crystal, symmetry, system, lab value, theory, transverse sound velocity v_t of the polycrystalline aggregate [km/s], θ_D from the mean sound velocity [K]
Hg2ZnTe3, C2, -, -, r²SCAN+SOC, 1.312, 138.2
TiSnSi2O8, "Immm, no. 71", -, -, PBEsol, 5.187, 810.1
ScInSi2O7, C2/m, -, -, MACE-MPA-0 (machine-learned potential), 4.017, 581.1
ZrTaAlC, "P-6m2, no. 187", -, -, MACE-MPA-0 (machine-learned potential), 3.286, 434.2
Mg2Cd4SeTe5, Pmm2, -, -, PBEsol, 1.612, 168.5
HfGeSi2O8, "Pmmm, no. 47", -, -, PBEsol, 4.655, 727.8
WTa, Cmmm, -, -, PBE, 2.069, 269.6
alpha-aluminium, -, -, "transverse speed of sound 3.04 km/s (polycrystal, 295 K), Debye temperature 390 K (fcc, calorimetric, approximate)", r2SCAN, 3.984, 526.8
In3P2As, "Imm2, no. 44", -, -, PBE+D4, 2.417, 268.7
ordered Ge0.125Si0.875, "Amm2, no. 38", -, -, GFN1-xTB (tight binding), 4.234, 498.6
PbSiGe2, "P1, no. 1", "P1 ordering, 58% unlike pairs", -, PET-OMat-S (machine-learned potential), 2.130, 234.9
yttrium mononitride (YN), "P63/mmc, no. 194", starting from the NiAs-type structure, -, PBE, 3.902, 522.0
Sc, Fm-3m, -, "Sc (P63/mmc): transverse speed of sound 3.07 km/s, Debye temperature 346.7 K (at 0 K)", r2SCAN, 2.454, 280.5
CSi3, "Cmcm, no. 63", -, -, r2SCAN, 6.043, 808.3
HfZr2N3, C2/m, C2/m order, -, SevenNet-l3i5 (machine-learned potential), 3.663, 529.9
wurtzite aluminium antimonide, "P63mc, no. 186", -, "AlSb (F-43m): transverse speed of sound 2.84 km/s, Debye temperature 292 K", PBEsol, 2.588, 278.8
InGa4AlP6, "R3, no. 146", -, -, PBEsol, 3.399, 407.9
GaAlPSb, "Pmm2, no. 25", -, -, PBE, 2.980, 335.8
MgCd2HgTe4, "Cm, no. 8", -, -, PBE, 1.511, 153.8
RbMnSb, P4/nmm, -, -, r2SCAN, 1.834, 190.6
zinc-blende cadmium(II) sulfide, "F-43m, no. 216", -, "CdS (hexagonal, class 6mm, P63mc): transverse speed of sound 1800 m/s (piezoelectrically stiffened shear mode v4D); CdS (wurtzite, P63mc): Debye temperature 215 K (calorimetric, low-temperature limit)", PBE, 1.959, 221.7
Ba2CuTeO6, "I4/mmm, no. 139", -, -, PBEsol, 2.330, 328.2
CuAl3, P4/mmm, -, -, PBEsol, 3.603, 487.2
MoRe3, "Pmm2, no. 25", -, -, PBEsol, 2.587, 352.7
GaB2N2P, "P3m1, no. 156", -, -, PBEsol, 5.366, 832.5
ordered Si0.5Sn0.5, "R-3m, no. 166", -, -, PBEsol, 2.110, 235.7
yttrium orthoniobate (YNbO4), "Cmmm, no. 65", -, -, PBEsol, 3.862, 546.1
Al5P3As2, I-4m2, -, -, LDA, 3.943, 473.9
CuPt-ordered InGaAs2, R3m, -, -, PBEsol, 2.430, 273.9
SnSiC2, P3m1, -, -, PBEsol, 4.643, 649.9
tetragonal perovskite RbTaO3, P4mm, -, -, LDA, 3.863, 546.1
HfNbC2, "Imma, no. 74", -, -, MACE-MPA-0 (machine-learned potential), 4.361, 629.4